When hexagonal BiCu3Sn2 in P63/mmc is calculated with HISS, the calculated bandgap is 0.00 eV.
When orthorhombic ordered ZrSe0.5S0.5 in Imma is calculated with r2SCAN, the calculated bandgap is 0.00 eV.
We ran HSEsol on the (110) surface of Pd8Si2P in C2/m (7.7 Å film) and found that its calculated bandgap is 0.00 eV.
When a (110) slab of zinc-blende CdSe in F-43m (8.6 Å thick film) is calculated with r2SCAN+rVV10, the calculated bandgap is 1.74 eV. When bulk CdSe (sphalerite, F-43m) is measured, the band gap is 1.7 eV (300 K, direct).
When tetragonal Hf5Rh4Ru in P4/mmm is calculated with HSE06, the calculated bandgap is 0.00 eV.
We ran HSE12 on a (010) slab of orthorhombic BaF4Mg in Cmc21 (7.3 Å thick film) and found that its calculated bandgap is 9.13 eV. As measured, bulk BaF4Mg (Cmc21) has an optical gap of 9.5 eV (absorption onset from transmission and excitation spectra).
When orthorhombic Rh2Y2Zn in Immm is calculated with r2SCAN+D3(BJ), the calculated bandgap is 0.00 eV.
We ran PBEsol on monoclinic Au3GeMg4 in C2/m and found that its calculated bandgap is 0.00 eV.
When monoclinic InSe in Cm is calculated with B1WC, the calculated bandgap is 1.05 eV. Measurements on InSe (phase not stated) find a band gap of 1.32 eV (0 K).
We ran HSE06 on a (100) slab of tetragonal Ca4FeO5 in I4/m (11.0 Å thick film) and found that its calculated bandgap is 2.00 eV.
When a (010) slab of orthorhombic B4NiZr in Cmmm (9.1 Å thick film) is calculated with HSE06, the calculated bandgap is 0.00 eV.
We ran r2SCAN on the (110) surface of MgLaSi2 in I41/amd (4.5 Å film) and found that its calculated bandgap is 0.00 eV.